DFT results

| formula | symmetry | observed | functional | calculated band gap [eV] |
|---|---|---|---|---|
| NaYS2 | R-3m | NaYS2 (R-3m): band gap = 4.01 eV (doped, band edge in photoluminescence excitation) | r2SCAN+rVV10 | 2.64 |
| CuAlSiTe4 | I-4 | - | HSE06 | 1.46 |
| TlCdAsS3 | No. 64 | - | r2SCAN+rVV10 | 1.90 |
| US2O9 | No. 2 | - | HSE06 | 4.74 |
| NaVF6 | R-3 | - | GW (G0W0@r2SCAN) | 7.08 |
| MgPt3O6 | No. 65 | - | HSE06 | 1.33 |
| Gd2CuAuPb2 | No. 156 | - | r2SCAN | 0.00 |
| CoPt3 | Pm-3m | - | r2SCAN | 0.00 |
| PtGaSi | No. 216 | - | r2SCAN | 0.00 |
| PbSn2O6 | P42/mnm | - | HSE06 | 1.77 |
| LuSBr | No. 59 | - | TASK | 4.19 |
| Cs3Bi2Cl9 | No. 160 | Cs3Bi2Cl9 (Pnma): optical gap = 3.28 eV (the energy of the exciton peak, at room temperature, by spectroscopic ellipsometry, on a single crystal) | DD-r2SCANH with spin-orbit coupling | 4.62 |